MS2 gives TiPtZn (P-3m1) a theoretical bandgap of 0.0 eV. SCAN predicts that Rb3InI4 (Cmmm) (remark: doubtful: it includes the strain energy of another functional's geometry) has an E_f of -1.5 eV/atom. MACE-MPA-0 (machine-learned potential) gives TaNbCrRu (P4mm) a second-order elastic constant C44 of 70.06 GPa, a VRH Poisson's ratio of 0.335, a longitudinal wave velocity of the polycrystalline aggregate of 5.701 km s⁻¹, an aggregate shear-wave velocity VS of 2.843 km s⁻¹ and a Debye temperature from elastic constants of 381.6 K. HSE06 hybrid DFT gives θ-TaN (-0.75% biaxial strain in the (10-10) plane) (remark: without LO-TO splitting) a maximum zone-center phonon frequency (no LO-TO splitting) of 588 cm^-1. PBEsol on HSE06 bands+SOC predicts that ordered Sc0.75In0.25N (Pm-3m) has a direction-averaged μe at 300 K of 348.6 cm2/V·s, an electron mobility parallel to the applied stress at 300 K of 348.6 cm2/V·s, a mean electron mobility transverse to the applied stress at 300 K of 348.6 cm2/V·s, a hole mobility μh at 300 K (averaged over directions) of 213.8 cm2/V·s, a hole mobility parallel to the applied stress at 300 K of 213.8 cm2/V·s and an average hole mobility perpendicular to the stress at 300 K of 213.8 cm2/V·s. GGA-PBEsol gives LiTiPdGa (F-43m) a static dielectric constant κ of 31. Experiment gives unstrained LaTaO4 (Cmc21) a volume of 13.63 Å³/atom (diffraction). r2SCANh+SOC gives LaTaO4 (I41/a) (+3.6% biaxial strain in the (001) plane) a cell volume per atom of 15 Å3/atom. GGA-PBEsol predicts that RbMgTlF4 (I4mm) has an E_f of -2.8 eV/atom.